At the hybrid DFT (HSE06) level, rhombohedral Cd8 S1 Se1 Te6 [R3m] shows a calculated maximum gap around the Fermi energy of 1.111 eV and a calculated HOMO-LUMO energy gap ΔEHL of 1.111 eV.

According to DFT-LDA, monoclinic Ga1 In6 N8 Sc1 [C2/m] has a calculated maximum gap around the Fermi energy of 0.232 eV and a calculated HOMO-LUMO energy gap ΔEHL of 0.232 eV.

According to hybrid DFT (HSE06), rhombohedral O12 Sc6 Te1 [R-3] has a calculated maximum gap around the Fermi energy of 5.571 eV and a calculated HOMO-LUMO energy gap ΔEHL of 5.571 eV.

According to DFT (r2SCAN), a neutral N vacancy (site 4 of 4) in trigonal Al3 Ga1 N4 [P3m1] (32 atoms/cell) (remark: doubtful) has a calculated maximum gap around the Fermi energy of 2.718 eV. Measurements on Al3 Ga1 N4 (alloy, P63mc) find a band gap of 5.2 eV (film, doped, 295 K, photoluminescence).

According to DD-r2SCANH, matlockite-type CaHCl has a calculated maximum gap around the Fermi energy of 6.230 eV and a calculated HOMO-LUMO energy gap ΔEHL of 6.230 eV.

At the DD-RSH-CAM level, trigonal Ga7 In1 Se5 Te3 [P3m1] shows a calculated maximum gap around the Fermi energy of 1.330 eV and a calculated HOMO-LUMO energy gap ΔEHL of 1.330 eV.

At the LAK level, a neutral Rb-on-K antisite in RbKCa2Sb2 [P4mm] (24-atom cell) shows a calculated maximum gap around the Fermi energy of 2.001 eV and a calculated HOMO-LUMO energy gap ΔEHL of 2.001 eV.

At the PBE0 level, Ge (remark: doubtful: the k-points may have missed a band edge, or a crossing of bands) shows a calculated maximum gap around the Fermi energy of 1.654 eV and a calculated HOMO-LUMO energy gap ΔEHL of 1.654 eV.

At the DFT (PBEsol) level, Ba3Sn2O7 [P2/m] (remark: doubtful: it relaxed to a cell whose proportions differ from the given one's by over 8%) shows a calculated maximum gap around the Fermi energy of 1.870 eV and a calculated HOMO-LUMO energy gap ΔEHL of 1.870 eV.

At the hybrid DFT (HSE06) level, Al substituting for Sn in Pb4SnSe5 [R-3m] (1 in 4) shows a calculated maximum gap around the Fermi energy of 0.605 eV and a calculated HOMO-LUMO energy gap ΔEHL of 0.000 eV.

According to WC, La-site Ba in orthorhombic La1 Lu1 O3 [Pnma] (1 in every 8 substituted) has a calculated maximum gap around the Fermi energy of 4.104 eV and a calculated HOMO-LUMO energy gap ΔEHL of 0.000 eV. Experimentally, La1 Lu1 O3 (Pnma) has an optical gap of 5.6 eV (at an unstated temperature, on a single crystal).

At the hybrid DFT (HSE06) level, tetragonal As5 Nb4 Rh5 [I-4] shows a calculated maximum gap around the Fermi energy of 1.469 eV and a calculated HOMO-LUMO energy gap ΔEHL of 1.469 eV.

According to rMS-RPBEl, trigonal Bi2 Ca1 Mn2 [P-3m1] has a calculated maximum gap around the Fermi energy of 0.319 eV and a calculated HOMO-LUMO energy gap ΔEHL of 0.319 eV.

According to revPBE0, Br-site Te (site 1 of 2) in rhombohedral Br6 Ca1 Ge1 Na2 [R3] (1 in every 18 substituted) has a calculated maximum gap around the Fermi energy of 2.359 eV, a calculated HOMO-LUMO energy gap ΔEHL of 2.139 eV, a total spin moment ms of the cell of 1 μB and a largest atomic spin magnetic moment of 0.558 μB.

According to rVV10, monoclinic Al1 Ga1 In2 P4 [Pm] has a calculated maximum gap around the Fermi energy of 1.074 eV and a calculated HOMO-LUMO energy gap ΔEHL of 1.074 eV. As measured, Al0.25Ga0.25In0.5P (alloy, F-43m) has a band gap of 2.25 eV (disordered alloy, at direct-indirect crossover composition).

According to DFT (PBEsol), B-site Mn in tetragonal B1 Mg3 N3 [P4/mmm] (1 in every 8 substituted) (remark: doubtful: the result may have an error that comes from the set-up or the analysis) has a calculated maximum gap around the Fermi energy of 0.512 eV.